| Crystal | Space group | Functional | Result | experiment |
|---|---|---|---|---|
| Hf2MgB6 | R-3m | PET-OMAD-S (machine-learned potential) | shear modulus (Hill average) 187.6 GPa; Young's modulus (Hill average) 431.8 GPa; highest zone-centre vibration of the computed cell 811.2 cm⁻¹; energy of mixing from MgB2 and HfB2 in the P6/mmm structure 16.58 meV/atom; Poisson's ratio (Hill average) 0.151; longitudinal speed of sound in a polycrystal 7.319 km/s | - |
| HfRuPtSi$_2$ | I-4m2, No. 119 | PET-OMAD-S (machine-learned potential) | shear modulus (Hill average) 92.86 GPa; Young's modulus (Hill average) 241.3 GPa; elastic constant C11 288.2 GPa; elastic constant C12 175.0 GPa; elastic constant C13 129.8 GPa; elastic constant C33 358.0 GPa | - |
| Pd | - | DFT-LDA | shear modulus (Hill average) 55.15 GPa; Young's modulus (Hill average) 153.1 GPa; elastic constant C11 268.6 GPa; elastic constant C12 207.5 GPa; elastic constant C44 81.88 GPa; Poisson's ratio (Hill average) 0.388 | shear modulus = 44 GPa (fcc), Young's modulus = 123 GPa (fcc), C11 = 226.2 GPa (280 K), C12 = 176.1 GPa (fcc), C44 = 71.73 GPa (single crystal, 300 K), Poisson's ratio = 0.39 (fcc) |
| Ga$_4$SbP$_3$ | P-43m, No. 215 | DFT (PBEsol) | shear modulus (Hill average) 45.20 GPa; Young's modulus (Hill average) 112.5 GPa; highest zone-centre vibration of the computed cell 335.4 cm⁻¹; energy of mixing from GaSb and GaP in the F-43m structure 60.42 meV/atom; Poisson's ratio (Hill average) 0.245; Vickers hardness (empirical estimate) 6.825 GPa | - |